Computed values

Crystal, Symmetry, expt., Method, Result
Li2ZrF6, P-31m, -, r2SCAN0, energy of formation -3.8 eV/atom
K3B6O10Br, "R3m, No. 160", -, r2SCANh, calculated least direct gap 6.67 eV
sodalite-type Ca4Al6WO16, "I-43m, No. 217", Ca4Al6WO16 (sodalite type): bulk modulus = 59 GPa, PBEsol, bulk modulus 85 GPa
Mn2SiO4, Pnma, "a = 10.596, b = 6.257, c = 4.902 Å (diffraction, on the paper's own axes)", r2SCAN, lattice constant a 10.537 Å; lattice constant c 4.889 Å
antifluorite rubidium monoxide, -, "a = 6.74 Å (fluorite, X-ray diffraction)", LDA, lattice constant a 6.535 Å
scheelite-type sodium periodate, -, -, "HSE06, corrected for spin-orbit coupling", calculated least direct gap 4.13 eV
orthorhombic barium iodide, "Pnma, No. 62", formation enthalpy = -605 kJ/mol (298 K), HSEsol, energy of formation -2.0 eV/atom
strontium germanate (SrGeO3), "Pm-3m, No. 221", -, r2SCAN+D3, energy of formation -2.5 eV/atom